B1WC gives Al1 Ga1 Mg1 S1 Se2 Te1 in P1, #1 (P1 configuration, 50% heteroatomic pairs) a computed band gap of 2.55 eV.
r²SCAN gives an atomically thin sheet of S1 Se1 Sn1 a lattice constant a of 3.754 Å, a mean distance to the nearest neighbour of 2.632 Å and a height between the outermost atoms of 3.036 Å.
AM05 predicts that Hg1 Li1 Te2 Tl1 in I4̄m2, #119 (remark: without LO-TO splitting) has a top optical phonon of 272 cm⁻¹.
r²SCAN predicts that Sr3Pd3Ga2Sn in Ima2 has a volume of 23.0 Å³ per atom.
MS1 gives Al5 Cu1 Ti4 in P4/mmm, #123 a density of states within about 0.2 eV of the Fermi level of 0.638 states/eV per atom.
r²SCAN predicts that Nb3 O9 Pb2 Sn1 in Cmmm, #65 has a density of states within about 0.4 eV of the Fermi level of 0.372 states/eV per atom.
PET-OMAD-S (machine-learned potential) gives Nb1 Ru3 Ta2 in P4/mmm, #123 (at 5 GPa) a volume of 15.2 Å³ per atom.
SevenNet-l3i5 (machine-learned potential) gives In6 N2 O3 in C2/m, #12 an energy of formation of -0.42 eV per atom.
DFT-LDA predicts that Hf2 Nb1 S10 Zr2 in P3m1, #156 (+1% isotropic strain within the (0001) plane) has a density of states within about 0.4 eV of the Fermi level of 0.220 states/eV per atom.
PET-OMat-S (machine-learned potential) gives Ba2 Li1 Sr2 Zn1 in Amm2, #38 (remark: without LO-TO splitting) a top optical phonon of 275 cm⁻¹.
GGA-PBEsol predicts that Ag1 F4 Ni1 in P2₁/c, #14 (parallel magnetic moments) has a lattice constant a of 5.617 Å, a lattice constant b of 4.882 Å, a lattice constant c of 5.307 Å, a density of 5.646 g/cm³ and a mean distance to the nearest neighbour of 1.953 Å.
HSE gives Al1 Lu2 O6 Sc1 in C2/m, #12 (under uniaxial strain of +3% in the [010] direction) a mean electron mass of 0.54 electron masses.
vdW-DF2 predicts that Cr1 K3 O8 in I4̄2m, #121 has a largest spin moment on one atom of 1.112 μB.
r²SCAN predicts that Ca1 In1 Sn1 in P6₃/mmc, #194 (at 0.5 GPa) has a lattice constant a of 5.156 Å, a lattice constant c of 6.943 Å, a density of 5.685 g/cm³, a mean distance to the nearest neighbour of 3.133 Å, a shortest distance from Sn to its first shell of neighbours of 2.977 Å and a longest distance from Sn to its first shell of neighbours of 3.472 Å.
r²SCAN predicts that O10 P1 Sb2 Ta1 in Fmmm, #69 (at 8 GPa) has a volume of 10.7 Å³ per atom.
r²SCAN predicts that O9 Sr3 Ta2 Ti1 in P3̄m1, #164 (-2.4% [112̄0] uniaxial strain, lateral dimensions fixed) has a mean distance to the nearest neighbour of 2.131 Å, a shortest distance from Ti to its first shell of neighbours of 1.964 Å and a longest distance from Ti to its first shell of neighbours of 1.996 Å.
GGA-PBEsol gives Al2 Ga2 N1 P3 in Cm, #8 a shear modulus (Hill average) of 56.68 GPa, a Young's modulus (Hill average) of 143.3 GPa, a Poisson's ratio (Hill average) of 0.264, a Vickers hardness (empirical estimate) of 8.558 GPa and a longitudinal speed of sound in a polycrystal of 7.026 km/s.
BEEF-vdW predicts that O8 U3 in Cmmm, #65 (C222 starting geometry) (remark: doubtful: it includes the strain energy of another functional's geometry) has an energy relative to the Cmmm structure of 0.03 meV/atom.
DFT-LDA predicts that NiSi2P3 in Cc (remark: doubtful: it includes the strain energy of another functional's geometry) has an energy of formation of -0.30 eV per atom.
GGA-PBEsol predicts that Pb4MgS3Se2 in I4mm has a volume of 25.4 Å³ per atom.
SCAN+rVV10 gives ordered Ga₀.₇₅Al₀.₂₅Se₀.₇₅S₀.₂₅ in P3m1, #156 (-1.5% isotropic strain within the (0001) plane) a computed band gap of 1.60 eV.
GGA-PBEsol gives Ag1 Al5 in Pmma, #51 a density of states within about 0.4 eV of the Fermi level of 0.361 states/eV per atom.
rVV10 predicts that C₂₀H₁₂N₄S₄ in C2/c, #15 (at 1 GPa) (remark: without LO-TO splitting) has a top optical phonon of 3179 cm⁻¹.
GGA-PBEsol gives Ag3 P1 S4 in I4̄2m, #121 a volume of 20.8 Å³ per atom. In the lab, Ag3 P1 S4 (Pmn21) shows a volume of 21.32 Å³/atom (diffraction).
r²SCAN predicts that Zr5Ni2Au in P-4m2 has a density of 8.602 g/cm³, a mean distance to the nearest neighbour of 2.698 Å, a lattice constant a of 5.259 Å, a lattice constant c of 5.377 Å and a mean distance from the Au site to its 2 nearest neighbours of 2.688 Å.
DFT-LDA gives Cu4 In3 Sn3 in P3m1, #156 (remark: doubtful: it includes the strain energy of another functional's geometry) an energy of formation of -0.02 eV per atom.
HISS gives Ag1 In4 Pt2 in R3̄m, #166 (in the unit cell of Ni₂AgIn₄) a computed band gap of 0.00 eV.
GGA-PBEsol predicts that Ti3VSi2N2 in P-3m1 (on the lattice of Ti3VAl2N2) has a computed band gap of 0.00 eV.
PET-OMAD-S (machine-learned potential) predicts that Ba2 Pb1 S3 in P3̄m1, #164 has a shear modulus (Hill average) of 23.83 GPa, a Young's modulus (Hill average) of 61.23 GPa, an elastic constant C11 of 77.35 GPa, an elastic constant C12 of 27.13 GPa, an elastic constant C13 of 37.82 GPa and an elastic constant C33 of 66.78 GPa.
GAM gives ordered In₀.₈Ga₀.₂P₀.₈Sb₀.₂ in Imm2, #44 an elastic Debye temperature of 285.8 K.
TPSS predicts that Mg2HfO4 in C2/m has an onset of strong absorption (10 per μm) of 5.259 eV, a reflectance at 589 nm of 9.429 %, a refractive index at 589 nm of 1.886, an extinction coefficient at 589 nm of 0.000, a refractive index at 193 nm of 2.482 and an extinction coefficient at 193 nm of 1.029.
r²SCAN gives Ag7 Ga1 in Fmmm, #69 an energy of formation of 0.00 eV per atom.